Computed values

## marcasite-type P2Ru
r2SCAN+D4 results
volume: 14 Å³/atom
experiment: volume 14.42 Å³/atom (diffraction)

## B6Yb (Pm-3m)
PBE+D3 results
volume: 10 Å³/atom